Q: What does GFN1-xTB (tight binding) give for ordered AgCl₀.₅Br₀.₅ (R-3m) ((0001) in-plane biaxial strain of -3%)?
A: The V/N is 23.2 Å³/atom.

Q: What does rigid-ion Morse (force field) give for Mg₂O₄Si (P-3m1) (at 7.5 GPa)?
A: The V/N is 10.2 Å³/atom.
Measurements on Mg2O4Si (Pnma) at ambient pressure find a volume of 10.37 Å³/atom (295 K, diffraction).